Calculated properties

r²SCAN predicts that BaNiO2 (space group Cmcm) (sheared by +3.6% between the [001] and [010] axes) has a computed smallest direct gap of 0.855 eV.
rVV10 gives InGa<sub>3</sub>Te<sub>3</sub>S (space group P3m1) (under an applied pressure of 0.5 GPa) a computed smallest direct gap of 0.215 eV.
sX-LDA gives C40 tungsten disilicide a computed smallest direct gap of 0.946 eV.
DFT-LDA gives Tl<sub>2</sub>ICl (space group Amm2) (-0.5% isotropic strain within the (001) plane) a computed smallest direct gap of 1.597 eV.
HSE predicts that H<sub>4</sub>PbNCl<sub>3</sub> (space group R3) (+2.25% [1-100]/[0001] shear strain) has a computed smallest direct gap of 3.762 eV.
Experiment gives ZnS (F-43m) a band gap of 3.6 eV (β, 0 K). TPSSh predicts that zinc-blende ZnS has a computed smallest direct gap of 3.074 eV.
HISS+SOC gives pyrite platinum diphosphide a computed smallest direct gap of 2.629 eV.
GW (G₀W₀@HSE06) gives PbSiO<sub>4</sub> (space group P-42<sub>1</sub>m) a computed smallest direct gap of 1.779 eV.
GGA-PBEsol predicts that Cd2SnS2Se (space group P3m1) (on the lattice of Pb2SnS2Se) (remark: doubtful: a control may not isolate what it is meant to, or may not be quite as described) has a computed smallest direct gap of 0.370 eV.
In experiments on unstrained BaZrO3 (cubic perovskite, Pm-3m), the smallest direct gap is 4.86 eV (UV-visible transmittance). GGA-PBEsol gives barium zirconate (space group I4/mcm) (+4.5% [110]/[001] shear strain) a computed smallest direct gap of 3.126 eV.
r²SCAN predicts that Rb<sub>2</sub>AcLaSe<sub>4</sub> (space group P2/m) has a computed smallest direct gap of 2.766 eV.
GW (G₀W₀@HSE06) gives CsAgSnCl<sub>6</sub> (space group P312) (+6.75% [11-20]/[1-100] shear strain) a computed smallest direct gap of 4.881 eV.
MN15 predicts that Na2HgSe2 (space group I4/mmm) (+0.8% biaxial strain in the (001) plane) has a computed smallest direct gap of 3.647 eV.
GGA-PBEsol gives Zr<sub>3</sub>Pd<sub>4</sub>Sb<sub>4</sub> (space group I-42m) a computed smallest direct gap of 1.087 eV.
GGA-PBEsol predicts that Al<sub>5</sub>AgS<sub>8</sub> (space group F-43m) has a computed smallest direct gap of 1.413 eV.
HSE predicts that CdMg<sub>3</sub>O<sub>4</sub> (space group P-4m2) has a computed smallest direct gap of 3.241 eV.
HISS predicts that InGaSe<sub>2</sub>I<sub>2</sub> (space group Cm) (+0.75% isotropic strain within the (010) plane) has a computed smallest direct gap of 2.445 eV.
In experiments on MgWO4 (P2/c), the optical gap is 4.17 eV (at an unstated temperature, by ultraviolet–visible spectroscopy, on a sample made by solid-state reaction). SCAN+rVV10 predicts that huanzalaite (magnesium tungstate) has a computed smallest direct gap of 3.813 eV.
HSE predicts that K<sub>2</sub>HgSiSe<sub>4</sub> (space group I-42m) has a computed smallest direct gap of 2.916 eV.
HISS gives Ca<sub>3</sub>GeS<sub>4</sub> (space group Pmm2) a computed smallest direct gap of 1.804 eV.
HSE gives Rb<sub>2</sub>HfBr<sub>4</sub>I<sub>2</sub> (space group C2/m) (keeping the Rb<sub>2</sub>TiBr<sub>4</sub>I<sub>2</sub> lattice) a computed smallest direct gap of 3.878 eV.
When GaTe0.5Se0.5 (alloy, monoclinic, C2/m) is measured, the band gap is 1.8 eV (nanostructure, photoluminescence). HSE03 predicts that Ga<sub>2</sub>TeSe (space group R3m) (+1.5% isotropic strain within the (0001) plane) has a computed smallest direct gap of 0.888 eV.
r²SCAN+SOC gives SrLiSb (space group P-6m2) (keeping the SrLiBi lattice) a computed smallest direct gap of 1.279 eV.
GLLB-SC predicts that ZrRu<sub>2</sub>Si (space group Fm-3m) (under an applied pressure of 1.5 GPa) has a computed smallest direct gap of 0.291 eV.